Calculated properties

According to GGA-PBE, a (001)-cut slab of tin(IV) oxide (ca. 8 Å thick, outermost tin exchanged for germanium) has an avg. NN distance rNN of 1.915 Å, a geometric thickness (center to center of the outermost atoms) of 6.554 Å and a shortest interatomic distance between a substituted site and the remainder of the film of 1.807 Å.
At the GGA-PBEsol level, a (0001) slab of trigonal IrRu₂ in P3̄m1 (19.7 Å thin film) shows a γ_surf of 3.25 J/m2.
At the GGA-PBEsol level, rutile TiO2 in P42/mnm shows a calculated widest gap in the density of states around EF of 1.869 eV and a calculated energy of the lowest unoccupied state relative to the highest occupied state of 1.869 eV. When it is measured, the band gap is 3.0 eV (rutile).
According to r²SCAN, monoclinic cobaltous chloride in C2/m has a calculated widest gap in the density of states around EF of 1.562 eV and a calculated energy of the lowest unoccupied state relative to the highest occupied state of 1.562 eV. Measurements on CoCl2 (R-3m) find an optical gap of 3.35 eV (single crystal, charge-transfer absorption edge).
At the HSE03 level, the (10-10) surface of wurtzite CdTe in P63mc (15.9 Å film) shows an ionization potential (IP) of 5.59 eV. In the lab, CdTe (phase not stated) shows an ionisation energy of 5.78 eV (p-type, quoted as hole affinity).
According to DFT-LDA, a sheet of VReSe4 has a calculated Eg of 1.12 eV.
At the GGA-PBE level, the (100) surface of rutile WO2 in P42/mnm (12.5 Å film) shows a vacuum work function of 5.89 eV. Measurements on WO2 (P21/c) find a work function of 4.95 eV.
According to GGA-PBEsol, a neutral Al vacancy in GaAlBi2 in P3m1 (36-atom cell) has a DOS within ~0.4 eV of EF of 0.244 states/eV per atom.
At the r²SCAN level, the Fe_Al defect (next to 8 Al, 3 Hf and 1 Nb) in monoclinic Al₆HfNb in C2/m (substituted fraction x = 1/18) shows a DOS within ~0.4 eV of EF of 0.317 states/eV per atom, a spin polarisation of the electronic states near the Fermi level of 4.65 %, a net spin magnetic moment per cell of 2.654 μB and a largest on-site spin moment of 2.872 μB.
According to GGA-PBEsol, tetragonal CsH₂Rb in P4/mmm has an average high-frequency dielectric constant of 3.130 and a n∞ (orientational average) of 1.769.
At the MACE-MPA-0 (machine-learned potential) level, the Ga_Sn defect in hexagonal GeSn in P6₃mc (substituted fraction x = 1/18) shows a substitution energy of 0.00 eV.
According to rev-vdW-DF2, a two-dimensional (2D) nanosheet of orthorhombic tungstyl chloride in Pmc2₁ (thickness of 2 layers) has an ionization potential (IP) of 8.12 eV.
At the GGA-PBEsol level, the Te_I defect in orthorhombic Br₃Cs₂IPt in Amm2 (substituted fraction x = 1/4) shows a net spin magnetic moment per cell of 1 μB and a largest on-site spin moment of 0.239 μB.
According to DFT-LDA, hexagonal AlRhTh in P6̄2m has a DOS within ~0.2 eV of EF of 0.646 states/eV per atom.
According to GGA-PBE, a (010) film of FeSb2 (about 13 Å thick, with As for the outermost Sb) has a DOS within ~0.2 eV of EF of 0.632 states/eV per atom, a spin polarisation of the electronic states near the Fermi level of -34.39 % and a largest on-site spin moment of 1.434 μB.
At the MACE-MPA-0 (machine-learned potential) level, the V_Co⁰ defect in trigonal Co₃Ge₂SiTi₃ in P3 (relative to the pure elements, supercell of 27 atoms) shows a defect formation enthalpy ΔHf of 1.61 eV.
At the PBE+U level, the V_Sc⁰ defect in trigonal Cu₂InO₄Sc in P3̄m1 (supercell of 32 atoms) shows a net spin magnetic moment per cell of 3 μB and a largest on-site spin moment of 0.239 μB.
At the r2SCAN+rVV10 level, the V_Se⁰ defect in rhombohedral manganese monoselenide in R3̄m (supercell of 28 atoms) shows a net spin magnetic moment per cell of 0.000 μB and a largest on-site spin moment of 4.372 μB.
At the r²SCAN level, CuSi2N3 in Cmc21 shows an atomic volume of 10.5 Å³ per atom.
According to PET-OMat-S (machine-learned potential), a (110) slab of B2 iron rhodium (6.4 Å thin film) has a γ_surf of 1.94 J/m2.
According to GGA-PBE, a (100)-cut slab of Au₃Na₂ (ca. 7 Å thick, outermost gold exchanged for nickel) has a spin polarisation of the electronic states near the Fermi level of -82.22 % and a largest on-site spin moment of 0.755 μB.
According to GGA-PBE, a (010) slab of monoclinic NbO₅V in Cm (3.7 Å thin film) has a calculated minimum direct band gap of 2.229 eV.
At the PET-OMat-S (machine-learned potential) level, a (112̄0) slab of hexagonal C₃Ga₃In in P6̄m2 (5.2 Å thin film) shows a γ_surf of 1.33 J/m2.
At the PET-OMat-S (machine-learned potential) level, monoclinic Hf₅Mo₂N₈W in Pm shows an atomic volume of 11.2 Å³ per atom.